According to r²SCAN+rVV10, PbSiCSn [R3m, no. 160] has a heat of formation of 0.46 eV/atom.
At the PBE level, BiGaO3 [I4/mcm, no. 140] (at 9 GPa) shows an atomic volume of 11.4 Å³/atom.
According to optB88-vdW, Ti2Ta2NbVC6 [Amm2, no. 38] (-4.5% uniaxial strain along [001], other dimensions held) has an average DOS within approximately ±0.4 eV of the Fermi level of 0.384 states/eV per atom.
According to GFN1-xTB (tight binding), InB7N8 [Cmm2, no. 35] (at 8 GPa) has an atomic volume of 8.6 Å³/atom.
At the rev-vdW-DF2 level, ordered TiGa0.5Al0.5 [Pmm2, no. 25] (+3% uniaxial strain along [100]) shows a theoretical E_gap of 0.00 eV.
At the PBEsol level, wurtzite-stannite copper cadmium germanium sulfide shows an atomic volume of 19.5 Å³/atom. Measurements on it find a volume of 19.85 Å³/atom (diffraction).
At the PBEsol level, Y2ScGaN4 [R3m, no. 160] shows a B_0 of 186 GPa.
At the TPSS level, ordered WSi0.5Ge0.5 [Pmmm, no. 47] shows an average DOS within approximately ±0.2 eV of the Fermi level of 0.660 states/eV per atom and a mean Fermi speed of 6.363 10⁵ m/s.
At the PBE+D3(BJ) level, HfPtS4 [P2/m, no. 10] (+2% biaxial strain in the (100) plane) shows an atomic volume of 20.2 Å³/atom.
According to LDA, alpha-germanium(II) telluride (remark: without LO-TO splitting) has a top zone-centre optical mode of 119 cm⁻¹. Experimentally, GeTe (R3m) has a highest zone-centre phonon of 122 cm⁻¹ (rhombohedral, A1 mode, Raman).
According to PBE+D3(BJ), PbSnP2 [R3m, no. 160] has an atomic volume of 30.5 Å³/atom.
At the PBEsol level, ScInN2 [P3m1] shows an ε(0) of 13.0.